Simulation summary

When Li2CdGeS4 (Pmn21) is measured, the band gap is 3.05 eV (powder, diffuse reflectance). With QSGW with the vertex, we obtain for Li₂CdGeS₄ [Pmn2₁] (on the r2SCAN structure) a computed Eg (direct) of 4.28 eV.